SevenNet-l3i5 (machine-learned potential) predicts that AgIn4AlSe8 (P-42m) (remark: without LO-TO splitting) has a highest zone-center phonon of 343 cm⁻¹. PBE0 gives orthorhombic CN₆Si₂Y₂ (Immm, No. 71) a calculated band gap of 2.25 eV. PET-OMat-S (machine-learned potential) gives Cu2B2S3Se (C2) a bulk modulus of 107 GPa. r²SCAN+SOC gives CrB-type BNb (under biaxial strain of +4.5% in the (010) plane) a calculated band gap of 0.00 eV. Experiment gives unstrained BNb (Cmcm) a band gap of 0 eV (a metal, no gap). TPSS gives trigonal N₄Nb₂WZr (P3m1, No. 156) a calculated band gap of 0.00 eV. HSE06 hybrid DFT gives stannite-type CdCu₂SiTe₄ a volume of 28.3 Å³ per atom. vdW-DF2 gives SrLaPt4 (C2/m) a density of states within about 0.4 eV of the Fermi level of 0.607 states/eV per atom. HSE06 hybrid DFT gives In5P3As2 (I-4m2) a calculated band gap of 0.94 eV. Experiment gives In5P3As2 (alloy, F-43m) a band gap of 0.93 eV (film, 4 K, photoluminescence).